First-principles data

Compound  Symmetry  Case  experiment  Method  Result
Rh2CoSb  I4/mmm  -  ordered moment 1.95 μB (single crystal, for Co, 25 K, XMCD sum rules)  WC  DOS near EF (about ±0.2 eV) 0.532 states/eV per atom; Fermi-surface average of vF 3.782 10⁵ m/s; near-EF spin polarization -25.03 %; largest local magnetic moment (spin contribution) 1.653 Bohr magnetons
SrAuSb  P-6m2, No. 187  -0.8% [11-20] uniaxial strain  -  HSE06  DOS near EF (about ±0.2 eV) 0.120 states/eV per atom; energy difference ΔE with respect to the unstrained lattice 0.637 meV atom⁻¹; axial stress under uniaxial loading (tensile positive) -0.839 GPa
Mn5SSe3Te  R3m, No. 160  in the Zn5SSe3Te lattice  -  LDA  DOS near EF (about ±0.2 eV) 0.617 states/eV per atom; near-EF spin polarization -43.65 %; largest local magnetic moment (spin contribution) 4.639 Bohr magnetons
cubic RbMgCl3  -  +0.5% (110) biaxial strain  -  r2SCAN+D4  calculated band gap 5.18 eV